Computed values

HfGe (Cmcm, no. 63) / r2SCAN meta-GGA / volume per atom 18.1 Å^3/atom
Hf2PbAs3 (P-4m2, no. 115) / GGA-PBEsol / computed band gap 0.00 eV
stibnite Sb2S3 (Pnma), +3% biaxial strain in the (001) plane / r2SCAN+D3(BJ) / volume per atom 25.5 Å^3/atom; vs experiment: unstrained Sb2S3 (Pnma): volume 24.25 Å³/atom (diffraction)
sphalerite (ZnS) / DFT-LDA / ν (Hill average) 0.313 / longitudinal wave speed cL in a polycrystal 5.623 km s⁻¹ / isotropic aggregate VS 2.936 km s⁻¹ / Debye temperature ΘD from the average sound velocity 368.4 K; vs experiment: Poisson's ratio 0.29 (sphalerite, CVD material), longitudinal speed of sound 5.38 km/s (sphalerite), transverse speed of sound 2.56 km/s (sphalerite, mean value for mineral), Debye temperature 315 K (cubic, 300 K)
TiSi2C3 (P3m1, no. 156) / r2SCAN meta-GGA / lowest optical phonon frequency at Γ (imaginary shown as negative) 65.91 cm^-1 / mean electronic dielectric constant ε∞ 10.35 / polarization-averaged long-wavelength refractive index 3.217
ordered SrSiAs1.5P0.5 (C2, no. 5) / GGA-PBEsol / K0 51 GPa
Na2CdSnSe4 (I-4, no. 82) / TASK / computed band gap 2.79 eV
ScHfAg4 (P4/mmm, no. 123) / LDA+SOC / density of states within about 0.2 eV of the Fermi energy 0.473 states/eV per atom
Ba4Mg2AgAuSn4 (Imm2, no. 44) / GGA-PBEsol (remark: doubtful: it relaxed to a cell whose proportions differ from the given one's by over 8%) / Debye temperature ΘD from the average sound velocity 179.6 K
BaMgAu2 (R-3m) / DFT-LDA / computed band gap 0.00 eV
Rb2YScSe4 (P2/m, no. 10) / r2SCAN meta-GGA / computed band gap 1.97 eV
NbNiCuAl (P-6m2, no. 187) / HSE06 hybrid DFT / volume per atom 13.8 Å^3/atom